Simulation summary

Q: What does r2SCAN+rVV10 give for CdNa₂ (P6₃/mmc)?
A: The shear elastic modulus is 3 GPa and the elastic modulus is 9 GPa.

Q: What does DFT-r2SCAN give for BaLaPd4GeSi3 (P4/mmm)?
A: The shear elastic modulus is 38 GPa and the elastic modulus is 96 GPa.

Q: What does DFT-r2SCAN give for Co₅Fe₄Ge₂ (P4̄m2)?
A: The shear elastic modulus is 99 GPa and the elastic modulus is 253 GPa.

Task: estimate the DFT-r2SCAN result for ordered ZrIn₀.₂₅Ga₂.₇₅ (I4/mmm).
Answer: shear elastic modulus 31 GPa and elastic modulus 84 GPa

Task: estimate the DFT-r2SCAN result for La₁₇ScSi₁₈Zn₁₈ (P6̄2m).
Answer: shear elastic modulus 61 GPa and elastic modulus 146 GPa

Task: estimate the r2SCAN+rVV10 result for CoNdSi (I4₁md).
Answer: shear elastic modulus 45 GPa and elastic modulus 113 GPa

Task: estimate the DFT-r2SCAN result for Al₂N₄SiZn (Cm).
Answer: shear elastic modulus 130 GPa and elastic modulus 324 GPa

Task: estimate the DFT-r2SCAN result for AuCNbTa (R3̄m).
Answer: shear elastic modulus 81 GPa and elastic modulus 215 GPa

Q: What does DFT-PBEsol give for Zr5Ag2H8 (I4/mmm)?
A: The shear elastic modulus is 25 GPa and the elastic modulus is 72 GPa.

Task: estimate the DFT-r2SCAN result for Cs₂O₁₈Rb₃Ti₈ (Pm).
Answer: shear elastic modulus 35 GPa and elastic modulus 92 GPa

Task: estimate the DFT-r2SCAN result for CoMn₂Sn (Imm2).
Answer: shear elastic modulus 43 GPa and elastic modulus 113 GPa

Task: estimate the DFT-r2SCAN result for C₂₆Sc₆Ti₂₀W (R3̄m).
Answer: shear elastic modulus 165 GPa and elastic modulus 401 GPa

Task: estimate the DFT-r2SCAN result for silver metaantimonate (Fd3̄m).
Answer: shear elastic modulus 75 GPa and elastic modulus 192 GPa

Task: estimate the DFT-r2SCAN result for KCuO2 (Cmcm).
Answer: shear elastic modulus 19 GPa and elastic modulus 50 GPa

Q: What does DFT-r2SCAN give for KPSn (P6₃mc)?
A: The shear elastic modulus is 21 GPa and the elastic modulus is 52 GPa.

Task: estimate the r2SCAN+U result for hexagonal delafossite CuO₂Y.
Answer: shear elastic modulus 36 GPa and elastic modulus 99 GPa

Q: What does DFT-r2SCAN give for RbSc4S6 (P2/m)?
A: The shear elastic modulus is 26 GPa and the elastic modulus is 65 GPa.

Q: What does r2SCAN+rVV10 give for Cs4Te3Se (Pbam)?
A: The shear elastic modulus is 10 GPa and the elastic modulus is 25 GPa.

Q: What does r2SCAN+U+rVV10 give for O₁₃Re₂W₂ (C2)?
A: The shear elastic modulus is 20 GPa and the elastic modulus is 49 GPa.

Q: What does r2SCAN+rVV10 give for AlAs₂Cs₆Li₅S₂Te₂ (Pccm)?
A: The shear elastic modulus is 13 GPa and the elastic modulus is 32 GPa.

Task: estimate the DFT-r2SCAN result for NbGe2 (P6222).
Answer: shear elastic modulus 117 GPa and elastic modulus 280 GPa

Task: estimate the DFT-r2SCAN result for NiPdW (Pmmn).
Answer: shear elastic modulus 111 GPa and elastic modulus 292 GPa

Q: What does DFT-r2SCAN give for Al₇Ba₂Zr₂ (P3̄m1)?
A: The shear elastic modulus is 17 GPa and the elastic modulus is 42 GPa.

Q: What does r2SCAN+rVV10 give for NiRuSc₂Te₂ (I4̄2d)?
A: The shear elastic modulus is 61 GPa and the elastic modulus is 156 GPa.

Task: estimate the r2SCAN+rVV10 result for AuIn2S3Cl (R-3m).
Answer: shear elastic modulus 20 GPa and elastic modulus 54 GPa

Task: estimate the DFT-r2SCAN result for NaNbS₆ (Cmcm).
Answer: shear elastic modulus 11 GPa and elastic modulus 29 GPa

Q: What does DFT-r2SCAN give for Cu₃Ir₂ (P4/nmm)?
A: The shear elastic modulus is 108 GPa and the elastic modulus is 279 GPa.

Task: estimate the r2SCAN+rVV10 result for B₄CsH (I4/mmm).
Answer: shear elastic modulus 30 GPa and elastic modulus 77 GPa

Q: What does DFT-r2SCAN give for Nb2O5 (P21212)?
A: The shear elastic modulus is 62 GPa and the elastic modulus is 163 GPa.
Experimentally, Nb2O5 (P2/m) has a shear modulus of 58.5 GPa (polycrystal, 295 K, sonic resonance). Experimentally, Nb2O5 (phase not stated) has a Young's modulus of 180 GPa (298 K).

Q: What does r2SCAN+rVV10 give for Ga₄Li₂MgSe₈ (P4̄)?
A: The shear elastic modulus is 18.9 GPa and the elastic modulus is 49 GPa.

Q: What does r2SCAN+U give for CrO₆Sb₂ (C2/c)?
A: The shear elastic modulus is 95 GPa and the elastic modulus is 240 GPa.

Task: estimate the r2SCAN+rVV10 result for SnNb2SeS4 (P-1).
Answer: shear elastic modulus 17 GPa and elastic modulus 46 GPa